Simulation summary

Crystal  Symmetry  Case  Method  Remark  Volume [Å3/atom]  measured
In4HgSb4Se  #160  +0.8% uniaxial strain along [11-20]  SOGGA  -  33.3  -
NbTiSr2O6  #87  -  vdW-DF2  -  13.4  -
LiNbO3-type TiMgO3  #161  -1% biaxial strain in the (0001) plane  r2SCAN+rVV10  -  10.0  unstrained TiMgO3 (R-3): volume = 10.25 Å³/atom (diffraction)
Mo3Ti4  #8  -1% biaxial strain in the (010) plane  r²SCAN  -  16.0  -
Sn2InCo9  #164  -  HSE  doubtful  14.3  -
V2MoSn  Ama2  +0.75% biaxial strain in the (010) plane  GGA-PBEsol  -  15.3  -
B2 AlRh  #221  -2% biaxial strain in the (110) plane  TPSS  -  13.0  -
IrLa4O7  #12  at 2 GPa  GGA-PBEsol  -  14.9  -
orthorhombic NiGe  #62  +1% biaxial strain in the (001) plane  r²SCAN  -  13.4  unstrained NiGe (Pnma): volume = 13.40 Å³/atom (diffraction)
Au2Ta  #71  -  GGA-PBEsol  -  16.8  -
Sn7Ge2Si5  #160  -  r²SCAN  -  27.6  -
Pt5Cu3  P4/mmm  -  EAM (force field)  -  13.4  -
FeLuGe2  #63  -3% biaxial strain in the (001) plane  MACE-MPA-0 (machine-learned potential)  -  17.5  -
Pd2Co3Pt2Ni  I-4m2  +1.5% biaxial strain in the (100) plane  GGA-PBEsol  -  13.0  -
PdCo2GeSi2  #123  at 3 GPa  GGA-PBEsol  -  12.0  -
Al6Sr  #123  -  PET-OMat-S (machine-learned potential)  -  22.1  -